| Compound | Symmetry | System | Method | Remark | Result | experiment |
|---|---|---|---|---|---|---|
| BN | Fmm2 | atomically thin sheet, 4 monolayers | non-SCC DFTB+LJ (tight binding) | - | calculated VBM–CBM gap 3.77 eV | BN (hexagonal, trilayer, P63/mmc): band gap = 6.2 eV (few layers, doped, 3 layers, 4.7 K, scanning tunnelling spectroscopy) |
| rhombohedral Sb | - | neutral interstitial H atom, 32-site supercell, all Δμ = 0 relative to the elemental phases | PBE+D3(BJ) | doubtful: it includes the strain energy of another functional's geometry | formation enthalpy 1.12 eV | - |
| SnHfS3 | Pnma | (010) surface, 5.5 Å film | HSE06@PBE | - | CBM depth below vacuum 3.73 eV | - |
| GaAlO3 | R3c | neutral O vacancy, 40-atom cell, from the pure elements | MACE-MPA-0 (machine-learned potential) | - | formation enthalpy 5.95 eV | - |
| GeSi3O8 | P2/m | neutral O vacancy (site 2 of 4), 48-atom cell | r²SCAN | - | mean radial shift ⟨Δr⟩ of the defect's first neighbours (negative if inward) -0.029 Å; greatest distance moved by any host atom 0.193 Å | - |
| Sn3SSeTe | P3m1, No. 156 | V_Sn× defect (next to 3 S and 3 Se), 24-atom supercell | r²SCAN | - | mean radial shift ⟨Δr⟩ of the defect's first neighbours (negative if inward) 0.201 Å; greatest distance moved by any host atom 0.390 Å | - |
| wurtzite SiGe | - | substitutional In on the Si site, dopant: In, 12.5% | LDA | - | a 3.899 Å; cell parameter along the c axis 6.532 Å; mean dopant–neighbour distance over the 4 closest atoms 2.540 Å; per-atom volume change ΔV/V<sub>0</sub> 3.276 % | - |
| ZrSiO<sub>4</sub> | I4<sub>1</sub>/amd | (110) face, thickness t = 9.4 Å | PBE0@PBE | - | ionization potential 9.45 eV | - |
| WReS<sub>4</sub> | Cm | atomically thin sheet, 1-layer | LDA+SOC | - | work function 4.68 eV | - |
| Hg<sub>2</sub>ZnTe<sub>3</sub> | P1 | neutral Hg monovacancy (site 4 of 4), cell size N<sub>atoms</sub> = 24 | r²SCAN | - | mean radial shift ⟨Δr⟩ of the defect's first neighbours (negative if inward) -0.249 Å; greatest distance moved by any host atom 0.285 Å | - |
| NbW2CrP2 | P4mm | (110) surface, 4.5 Å film | PET-OMat-S (machine-learned potential) | - | surface formation energy 1.76 J/m2 | - |
| ZrTa2C3 | P21/m | (100) surface, 16.6 Å film | r2SCAN+D3(BJ)-ATM | - | work function 3.53 eV | - |
| Mo<sub>3</sub>S<sub>5</sub>Se | Cm | atomically thin sheet, 1-layer | PBE+D3(BJ) | - | cleavage energy E<sub>cl</sub> 0.53 J/m2 | - |
| zinc-blende SnSi | - | - | PET-OMat-S (machine-learned potential) | - | Debye temperature from elastic constants 312.7 K | - |
| ZrTiS<sub>2</sub>Se<sub>2</sub> | P3m1 | substitutional Cl on the Se site (next to 3 Zr), biaxial ε<sub>∥</sub> = -3% on (0001), doping level 1/8 | PBE+D3(BJ) | - | a 3.456 Å; cell parameter along the c axis 11.79 Å; mean dopant–neighbour distance over the 3 closest atoms 2.606 Å; per-atom volume change ΔV/V<sub>0</sub> 0.167 % | - |
| VCoSi | F-43m | - | MACE-MPA-0 (machine-learned potential) | - | G<sub>VRH</sub> 73.25 GPa; VRH Young's modulus 195.1 GPa; single-crystal elastic constant C11 286.5 GPa; single-crystal elastic constant C12 146.4 GPa; single-crystal elastic constant C44 75.47 GPa | - |
| Nb<sub>5</sub>C<sub>2</sub>N<sub>3</sub> | Cm | - | AM05 | - | N(E) within ~0.4 eV of E<sub>F</sub> 0.452 states/eV per atom | - |
| TaNb<sub>3</sub> | Fm-3m | (110) face, thickness t = 9.4 Å | PBE | - | surface formation energy 2.15 J/m2 | - |
| Ba<sub>2</sub>Pd<sub>4</sub>BiAs<sub>3</sub> | I4mm | - | rVV10 | doubtful: it includes the strain energy of another functional's geometry | formation energy from the elements -0.62 eV per atom | - |
| TiNbSi<sub>4</sub> | F222 | - | PBE | doubtful: it includes the strain energy of another functional's geometry | formation energy from the elements -0.56 eV per atom | - |
| C49 ZrSi<sub>2</sub> | - | (001) face, thickness t = 5.5 Å | r²SCAN | doubtful: it includes the strain energy of another functional's geometry | surface formation energy 1.69 J/m2 | - |
| Bi<sub>7</sub>Si | Pm-3m | - | PBEsol | - | formation energy from the elements 0.20 eV per atom | - |
| NaAgLi<sub>2</sub>S<sub>2</sub> | P-4m2 | - | PBE+D3(BJ) | - | calculated VBM–CBM gap 1.74 eV | - |
| Ag | - | (111) face, thickness t = 21.1 Å | PBEsol | - | work function 4.55 eV | work function = 4.42 eV (single crystal, (111) face) |
| Sn<sub>4</sub>PbS<sub>3</sub>Te<sub>2</sub> | R3m | (11-20) face, thickness t = 8.6 Å | HSE06 | - | calculated minimum direct energy gap 1.463 eV | - |
| GaAs | - | (10-10)-oriented film, roughly 10 Å in thickness, outermost As sites occupied by N | HSE06@PBE | - | ionization potential 5.10 eV | - |
| SrCa<sub>4</sub>S<sub>5</sub> | R-3m | (11-20) face, thickness t = 6.1 Å | optB88-vdW | - | ionization potential 3.78 eV | - |
| Sr<sub>2</sub>TiRuO<sub>6</sub> | P4/mmm | substitutional Ba on the Sr site, substituted fraction x = 1/8 | PBE | - | N(E) within ~0.4 eV of E<sub>F</sub> 0.388 states/eV per atom | - |
| CaGeN<sub>2</sub> | I-42d | substitutional B on the Ge site, substituted fraction x = 1/8 | PBEsol | doubtful: the moment doesn't fit the electron count, so bands are partly filled on this k-mesh | calculated widest band gap in the vicinity of the Fermi level 2.763 eV; calculated electronic gap between occupied and empty levels 0.000 eV | - |
| SnC | P6<sub>3</sub>mc | - | PBEsol | - | calculated widest band gap in the vicinity of the Fermi level 0.890 eV; calculated electronic gap between occupied and empty levels 0.890 eV | - |
| MgZnSiO4 | Imma | - | PBEsol | - | electron effective mass 0.34 mₑ | - |
| HfZrTiN<sub>3</sub> | P3m1 | neutral interstitial B atom, 24-site supercell, all Δμ = 0 relative to the elemental phases | vdW-DF-C09 | doubtful: it includes the strain energy of another functional's geometry | formation enthalpy 5.64 eV | - |